Task: estimate the r²SCAN+D3(BJ) result for Mo4S7Se [Cm] (+0.8% biaxial strain in the (100) plane).
Answer: length of lattice vector a 25.39 angstrom, b lattice parameter 3.211 angstrom, cell parameter along the c axis 5.559 angstrom, theoretical density 5.161 g/cm3, mean distance to the closest neighbouring atom 2.415 angstrom and shortest Se–neighbor distance in the first coordination shell 2.521 angstrom

Q: What does HSE06 hybrid DFT give for a sheet of Ni2SeTe?
A: The calculated bandgap energy is 0.00 eV.

Q: What does optB88-vdW give for Sr2ZrSnO6 [P4/mmm] (remark: doubtful)?
A: The mh* (harmonic average over directions) is 1.348 m_e.

Task: estimate the PET-OMat-S (machine-learned potential) result for CoRhAl2 [P4/mmm, No. 123].
Answer: average volume per atom 12.7 Å³/atom

Q: What does SevenNet-l3i5 (machine-learned potential) give for Pt3PdSi4 [Pm, No. 6] (+3.6% biaxial strain in (100), no Poisson relaxation)?
A: The strain energy is 34.41 meV per atom and the mean biaxial stress (tension positive) is 8.839 GPa.

Q: What does DFT (PBE) give for MgCdTe2 [I-42d]?
A: The total (electronic + ionic) dielectric constant is 9.8.

Task: estimate the TPSS result for WMo5C6 [Amm2, No. 38].
Answer: DOS within ~0.4 eV of EF 0.212 states/eV per atom

Task: estimate the HSE06 hybrid DFT result for sodium orthovanadate [I-42m, No. 121].
Answer: calculated bandgap energy 5.45 eV

Q: What does r2SCAN meta-GGA give for La3AgSnS7 [P63, No. 173]?
A: The theoretical density is 5.015 g/cm3, the mean distance to the closest neighbouring atom is 2.546 angstrom, the length of lattice vector a is 10.48 angstrom, the cell parameter along the c axis is 6.046 angstrom and the mean distance d_avg of the 4 nearest atoms from the Sn site is 2.394 angstrom.
In experiments on it, the density is 5.158 g/cm³ (hexagonal, calculated from lattice parameters) and a = 10.378, c = 5.99 Å (hexagonal).

Q: What does PET-OMAD-S (machine-learned potential) give for AuIn4 [C2/m, No. 12] ((100)-plane biaxial strain: -1%)?
A: The strain energy is 0.590 meV per atom and the mean biaxial stress (tension positive) is -0.396 GPa.

Q: What does PET-OMat-S (machine-learned potential) give for Ag3SbTe4 [Pm-3m, No. 221]?
A: The enthalpy of formation is 0.06 eV/atom.

Q: What does optB88-vdW give for Hg3PAs [P-6m2, No. 187] (at the lattice parameters of Cd3PAs)?
A: The DOS within ~0.2 eV of EF is 0.288 states/eV per atom.

Q: What does DFT (PBE) give for hexagonal close-packed tantalum?
A: The average volume per atom is 18.6 Å³/atom.
In experiments on Ta (P-421m), the volume is 18.44 Å³/atom (295 K, diffraction).

Q: What does PBE+U give for BiFeTa2O8 [Cm] (+1% uniaxial strain along [010])?
A: The net magnetic moment μ is 0.42 μ_B/atom.

Task: estimate the DFT (PBE) result for InGaAlN3 [P3m1, No. 156] (remark: without LO-TO splitting).
Answer: highest Γ-point phonon frequency 625 1/cm

Q: What does DFT (PBE) give for TiNiSi-type MnNiGe (+3.6% [010] uniaxial strain)?
A: The net magnetic moment μ is 0.99 μ_B/atom.

Q: What does DFT (PBE) give for GaAl2N3 [Cm, No. 8] (+3% [100] uniaxial strain)?
A: The calculated bandgap energy is 2.93 eV.
Experiment gives GaAl2N3 (alloy, P63mc) a band gap of 4.87 eV (film, optical transmittance and reflectance).

Task: estimate the DFT (PBEsol) result for Hf3ZrN4 [Cmmm, No. 65].
Answer: bulk elastic modulus 280 GPa

Task: estimate the DFT (PBEsol) result for Sn5C4Ge [P3m1, No. 156].
Answer: average volume per atom 18.3 Å³/atom

Q: What does PBE+U give for KNa3Cr2F12 [P-4m2, No. 115]?
A: The net magnetic moment μ is 0.22 μ_B/atom.

Task: estimate the HSE06@PBE result for WMoSSe3 [P3m1, No. 156] ((0001)-plane biaxial strain: -3%).
Answer: calculated bandgap energy 0.98 eV

Task: estimate the r2SCAN meta-GGA result for CdHgZn3S5 [R3m] (+0.8% biaxial strain in the (0001) plane).
Answer: average volume per atom 22.1 Å³/atom

Q: What does optB88-vdW give for W2SSe3 [P-3m1, No. 164]?
A: The average volume per atom is 20.6 Å³/atom.

Q: What does PET-MAD-S 1.6 (machine-learned potential) give for ZrTa2 [I4/mmm, No. 139]?
A: The average volume per atom is 19.8 Å³/atom.

Q: What does r2SCAN meta-GGA give for L10 CoPt [P4/mmm, No. 123]?
A: The DOS within ~0.2 eV of EF is 0.737 states/eV per atom, the mean Fermi velocity ⟨vF⟩ is 4.694 10⁵ m/s, the spin polarisation near the Fermi level is -59.49 % and the maximum atom-resolved spin moment is 2.146 μB.
Experiment gives it an ordered moment of 1.7 μB (for Co, on a powder).

Task: estimate the DFT (PBEsol) result for CeMo2CSi2 [P4/mmm, No. 123] (+1.5% biaxial strain in (110), no Poisson relaxation).
Answer: strain energy 8.300 meV per atom and mean biaxial stress (tension positive) 5.880 GPa

Task: estimate the HSE03 result for FeAlO3 [R32] (at 6 GPa).
Answer: net magnetic moment μ 0.00 μ_B/atom
Experiment gives FeAlO3 (orthorhombic, Pna21) at ambient pressure a saturation moment per atom of 0.08 μB (powder, approximate, spontaneous magnetization per Fe).

Task: estimate the DFT (PBEsol) result for GaAl6N7 [R3m] (at 10 GPa).
Answer: length of lattice vector a 3.061 angstrom, cell parameter along the c axis 52.48 angstrom, theoretical density 3.857 g/cm3, mean distance to the closest neighbouring atom 1.868 angstrom, shortest Al–neighbor distance in the first coordination shell 1.858 angstrom and distance from Al to its farthest first-shell neighbor 1.872 angstrom

Q: What does GFN1-xTB (tight binding) give for BP [P-6m2] (started as P-6m2)?
A: The total energy per atom referenced to the wurtzite (B4) structure is 498.5 meV per atom.

Q: What does DFT (PBEsol) give for tungsten carbide [P63mc, No. 186]?
A: The elastic stiffness constant C13 is 234.7 GPa, the elastic stiffness constant C33 is 601.0 GPa, the elastic stiffness constant C44 is 33.05 GPa, the Hill-averaged Poisson ratio is 0.397, the longitudinal sound velocity vl (polycrystalline) is 5.274 km s⁻¹ and the aggregate shear-wave velocity VS is 2.184 km s⁻¹.
Experiment gives WC (P-6m2) a Poisson's ratio of 0.21 (ceramic, typical value), a longitudinal speed of sound of 7060 m/s (ceramic, hot-pressed armor-grade) and a transverse speed of sound of 3980 m/s.

Q: What does r²SCAN+D4 give for Ga2TeSe [R3m] (at 1 GPa)?
A: The calculated bandgap energy is 0.50 eV.
Experimentally, GaTe0.5Se0.5 (alloy, monoclinic, C2/m) has a band gap of 1.8 eV (nanostructure, photoluminescence).

Q: What does DFT (PBE) give for V6FeNi [Pm-3, No. 200]?
A: The average volume per atom is 12.6 Å³/atom.